Computed values

1. InAl2PSb2 (Imm2): r²SCAN atomic volume 27.9 Å^3/atom
2. HgTe (F-43m, #216), uniaxially strained by +1% along [111]: Stillinger-Weber (force field) atomic volume 33.8 Å^3/atom; vs measured: unstrained HgTe (F-43m): volume = 33.70 Å³/atom (diffraction)
3. Ru2Pt3Ag (P4/mmm, #123): MACE-MPA-0 (machine-learned potential) atomic volume 15.2 Å^3/atom
4. Ag2Pb2BrCl5 (Cm, #8): r²SCAN atomic volume 33.0 Å^3/atom
5. CdSnCl6 (R-3, #148): r²SCAN atomic volume 25.1 Å^3/atom
6. L21 MnCo2Al, (001) biaxial strain, ε = +1.6%: HSE12s (remark: doubtful) atomic volume 14.5 Å^3/atom
7. MgHg3SeTe3 (R3m): HSE06 atomic volume 33.4 Å^3/atom
8. InAl2GaBAs5 (Cm, #8): MACE-MPA-0 (machine-learned potential) atomic volume 22.6 Å^3/atom
9. Ti2ZrNi4Sb4 (I-42m, #121): HSE06 atomic volume 18.7 Å^3/atom
10. In2Al2N3Sb (Pmm2, #25): TM atomic volume 17.4 Å^3/atom
11. HfPt2SSe5 (P3m1, #156): rVV10 atomic volume 22.8 Å^3/atom
12. orthorhombic SnS (Pnma, #62): MACE-MPA-0 (machine-learned potential) atomic volume 26.1 Å^3/atom; vs measured: volume = 24.19 Å³/atom (diffraction)
13. PdAl4Si (P4/mmm, #123): PBEsol atomic volume 17.3 Å^3/atom
14. BaGa4 (I4/mmm, #139): LDA atomic volume 21.3 Å^3/atom; vs measured: volume = 22.48 Å³/atom (diffraction)
15. Sr2ZnCdO2S2 (Cm): BEEF-vdW atomic volume 21.8 Å^3/atom
16. ScRuNiZn (Pmmm, #47): LDA atomic volume 13.3 Å^3/atom
17. SrZnO2 (Pnma, #62), under 8 GPa: B3LYP atomic volume 13.2 Å^3/atom; vs measured: SrZnO2 (Pnma) at ambient pressure: volume = 13.90 Å³/atom (diffraction)
18. YSH (P-6m2, #187), (11-20) biaxial strain, ε = +1.6%: r²SCAN atomic volume 15.5 Å^3/atom
19. AgScPbO4 (I-4, #82): SevenNet-l3i5 (machine-learned potential) atomic volume 19.5 Å^3/atom
20. Ba2Sb2S5 (P2_1/c, #14): PBEsol atomic volume 27.4 Å^3/atom
21. La3Y2LuSb3Bi3 (Cm, #8): HSE06 atomic volume 32.8 Å^3/atom
22. HfZrGe2O8 (Cm, #8), under 10 GPa: r²SCANh+SOC atomic volume 11.6 Å^3/atom
23. Ca2AuSb (P4/mmm, #123): LDA atomic volume 24.2 Å^3/atom
24. Cs2SrMg2S4 (C2/m), -0.8% biaxial strain in the (001) plane: PBEsol atomic volume 28.5 Å^3/atom